First-principles data

formula & symmetry & theory & shear modulus [GPa] & Young's modulus [GPa] & Poisson ratio & density [g/cm³] & hydrostatic bulk modulus [GPa] & universal anisotropy index & measured \\
\hline
Y2Ni4GeP3 & #115 & r2SCAN meta-GGA & 59.5 & 158 & 0.32 & 6.64 & 150 & 0.22 & - \\
Ce3CuSiS7 & #173 & r2SCAN meta-GGA & 35.9 & 91.3 & 0.27 & 4.61 & 66.4 & 0.07 & density = 4.673 g/cm³ (hexagonal, X-ray density from lattice parameters) \\
BaZrNb2O8 & #164 & r2SCAN meta-GGA & 23.3 & 62.4 & 0.34 & 4.12 & 63.7 & 0.66 & - \\
Zr8Mn & #139 & r2SCAN meta-GGA & 30.5 & 81.8 & 0.34 & 6.43 & 86.6 & 2.4 & - \\
Sr2GaSbTe5 & #36 & r2SCAN+rVV10 & 18.3 & 47.1 & 0.29 & 5.64 & 36.4 & 1.1 & - \\
Ag2BeSnS4 & #121 & r2SCAN meta-GGA & 22.1 & 59.7 & 0.35 & 4.63 & 66.2 & 1.1 & - \\
ZrTiZnGa & #119 & r2SCAN meta-GGA & 58.6 & 150 & 0.28 & 6.69 & 113 & 0.99 & - \\
La3Se4 & #220 & r2SCAN+rVV10 & 27.6 & 73.5 & 0.33 & 6.55 & 72.4 & 0.01 & - \\
LuAu2 & #139 & r2SCAN meta-GGA & 47.7 & 126 & 0.33 & 15.9 & 119 & 0.93 & - \\
Ti2AuZn2 & #127 & r2SCAN meta-GGA & 69.7 & 176 & 0.27 & 8.93 & 123 & 1.6 & - \\
Ba2SrPt7B2 & #166 & r2SCAN meta-GGA & 52.9 & 140 & 0.32 & 13.3 & 127 & 0.39 & - \\
CaB2S4 & #66 & r2SCAN meta-GGA & 34.8 & 85.9 & 0.23 & 2.50 & 51.2 & 0.97 & - \\
LaVO4 & I41/a & r2SCAN meta-GGA & 47.8 & 128 & 0.34 & 5.22 & 135 & 0.61 & LaVO4 (P21/c): bulk modulus = 99 GPa (equation of state) \\
MnCr2O8 & #147 & r2SCAN+U+rVV10 & 28.3 & 65.0 & 0.15 & 3.36 & 30.3 & 1.8 & - \\
HfNiPdAl & #186 & r2SCAN meta-GGA & 63.1 & 168 & 0.33 & 9.90 & 166 & 0.05 & - \\
Th2Zn17 & #166 & r2SCAN meta-GGA & 67.4 & 166 & 0.23 & 8.63 & 102 & 0.01 & - \\
Y2PdGa2 & #12 & r2SCAN meta-GGA & 39.4 & 103 & 0.30 & 6.56 & 86.4 & 0.37 & - \\
pyrolusite (MnO2) & - & r2SCAN+U & 119 & 308 & 0.29 & 5.21 & 249 & 4.1 & density = 5.026 g/cm³ (pyrolusite, given as specific gravity), bulk modulus = 260 GPa (pyrolusite, isothermal) \\
Cu5Zn3 & #65 & r2SCAN meta-GGA & 40.2 & 110 & 0.37 & 8.75 & 140 & 6.3 & - \\
GaPTeSe3 & P1 & r2SCAN+rVV10 & 14.8 & 36.8 & 0.24 & 4.67 & 22.0 & 3.5 & - \\
SrZn(SO4)2 & #148 & r2SCAN meta-GGA & 38.4 & 96.8 & 0.26 & 4.07 & 65.9 & 0.33 & - \\
La2Mg3Al & #166 & r2SCAN meta-GGA & 27.2 & 67.6 & 0.24 & 3.95 & 44.1 & 0.04 & - \\
Pd6PtBi2 & C2/m & r2SCAN meta-GGA & 25.9 & 73.3 & 0.42 & 13.5 & 148 & 2.0 & - \\
Li2Ca & #227 & r2SCAN meta-GGA & 3.8 & 10.7 & 0.39 & 1.05 & 15.7 & 0.16 & - \\